Computed values

PBEsol gives CaGa<sub>2</sub> [P6/mmm] a mean atomic volume of 21.4 A^3/atom.

SevenNet-0 (machine-learned potential) gives NaNbO3 [Pm] (remark: doubtful) a mean atomic volume of 13.2 A^3/atom. As measured, NaNbO3 (Pbcm) has a volume of 11.92 Å³/atom (diffraction).

PBE+D3(BJ) predicts that InGaSSe [P-6m2] (4 GPa) has a mean atomic volume of 23.0 A^3/atom.

SevenNet-0 (machine-learned potential) gives B4Al4NP7 [Cm] a mean atomic volume of 14.6 A^3/atom.

PET-MAD-S 1.6 (machine-learned potential) gives RbAsTe<sub>2</sub> [P4/mbm] a mean atomic volume of 36.8 A^3/atom.

rev-vdW-DF2 gives SnWSe<sub>4</sub> [P2/m] a mean atomic volume of 24.0 A^3/atom.

PBE predicts that PbGeSiO<sub>6</sub> [P2] has a mean atomic volume of 18.1 A^3/atom.

r²SCAN gives NaCl-type LaN (biaxial ε<sub>∥</sub> = +1%, (001) plane) a mean atomic volume of 18.8 A^3/atom. Measurements on unstrained LaN (Fm-3m) find a volume of 18.50 Å³/atom (diffraction).

PBEsol predicts that stannite-type Cu<sub>2</sub>ZnGeSe<sub>4</sub> has a mean atomic volume of 21.5 A^3/atom. In experiments on it, the volume is 21.73 Å³/atom (diffraction).

PBEsol predicts that TiW<sub>2</sub>NbO<sub>8</sub> [P2/m] has a mean atomic volume of 11.0 A^3/atom.

PET-OMAD-S (machine-learned potential) gives AlGaNAs [P1] a mean atomic volume of 16.3 A^3/atom.

revPBE predicts that MnRh [Pm-3m] (-1% biaxial strain in the (001) plane) has a mean atomic volume of 14.2 A^3/atom. Experimentally, unstrained MnRh (Pm-3m) has a volume of 14.10 Å³/atom (diffraction).

MACE-MPA-0 (machine-learned potential) gives CdZnSe<sub>2</sub> [P-4m2] (biaxial ε<sub>∥</sub> = +3%, (001) plane) a mean atomic volume of 27.3 A^3/atom.

PBE+D3(BJ) gives beta-GaSe [P6<sub>3</sub>/mmc] (biaxial ε<sub>∥</sub> = +1%, (0001) plane) a mean atomic volume of 24.9 A^3/atom. Experiment gives unstrained GaSe (P63/mmc) a volume of 24.24 Å³/atom (diffraction).

LDA predicts that Sr<sub>2</sub>TiRuO<sub>6</sub> [P4/mmm] has a mean atomic volume of 11.5 A^3/atom.

PET-OMat-S (machine-learned potential) predicts that YSc<sub>2</sub>In<sub>2</sub>N<sub>5</sub> [R-3m] (R-3m atomic arrangement with 0% mixed pairs) has a mean atomic volume of 12.8 A^3/atom.

LDA gives Sb<sub>2</sub>Te<sub>3</sub> [R-3m] (biaxial ε<sub>∥</sub> = -4.5%, (0001) plane) a mean atomic volume of 30.1 A^3/atom. When unstrained Sb2Te3 (R-3m) is measured, the volume is 31.24 Å³/atom (diffraction).

r²SCAN predicts that Na<sub>3</sub>OCl [Pm-3m] (biaxial ε<sub>∥</sub> = -2%, (001) plane) has a mean atomic volume of 17.2 A^3/atom. Experimentally, unstrained Na3OCl (Pm-3m) has a volume of 18.18 Å³/atom (diffraction).

PBEsol predicts that WC-type MoN [P-6m2] has a mean atomic volume of 9.9 A^3/atom. Experimentally, MoN (P63mc) has a volume of 10.01 Å³/atom (diffraction).

revTPSS predicts that cubic PbHfO3 [Pm-3m] has a mean atomic volume of 14.0 A^3/atom. When PbHfO3 (Pbam) is measured, the volume is 14.10 Å³/atom (100 K, diffraction).

PBE+U gives Y<sub>2</sub>Ni<sub>2</sub>O<sub>5</sub> [Pbam] a mean atomic volume of 11.5 A^3/atom.

PBE predicts that Al<sub>2</sub>AsSb [P3m1] (+4.5% strain applied along the [1-100] axis) has a mean atomic volume of 27.5 A^3/atom.

PBE gives In<sub>3</sub>Al<sub>2</sub>As<sub>3</sub>Bi<sub>2</sub> [R3m] a mean atomic volume of 31.0 A^3/atom.

PBEsol predicts that layered LiNiO2 [R-3m] (+0.8% biaxial strain in the (0001) plane) has a mean atomic volume of 8.3 A^3/atom.

PBE gives CsAu3O2 [P-3m1] a mean atomic volume of 28.9 A^3/atom.

PBEsol predicts that wurtzite LiBr [P63mc] has a mean atomic volume of 24.5 A^3/atom. In experiments on LiBr (Fm-3m), the volume is 20.81 Å³/atom (diffraction).

PBE+D3 predicts that In<sub>2</sub>Ga<sub>2</sub>PSb<sub>3</sub> [Amm2] (biaxial ε<sub>∥</sub> = +1.6%, (001) plane) has a mean atomic volume of 30.2 A^3/atom.

PET-OMat-S (machine-learned potential) predicts that gamma TiAl has a mean atomic volume of 16.2 A^3/atom.

r²SCAN+rVV10 gives SnReTe<sub>4</sub> [P3m1] a mean atomic volume of 28.7 A^3/atom.

MACE-MPA-0 (machine-learned potential) predicts that HfTiGe<sub>2</sub>O<sub>8</sub> [Pm] (+0.8% strain applied along the [010] axis) (remark: doubtful) has a mean atomic volume of 17.4 A^3/atom.

PBEsol predicts that CoRuAl2 [P4/mmm] (-1.5% uniaxial strain along [001]) has a mean atomic volume of 12.2 A^3/atom.

RPBE gives LiY<sub>6</sub>Ag [P-6m2] a mean atomic volume of 29.8 A^3/atom.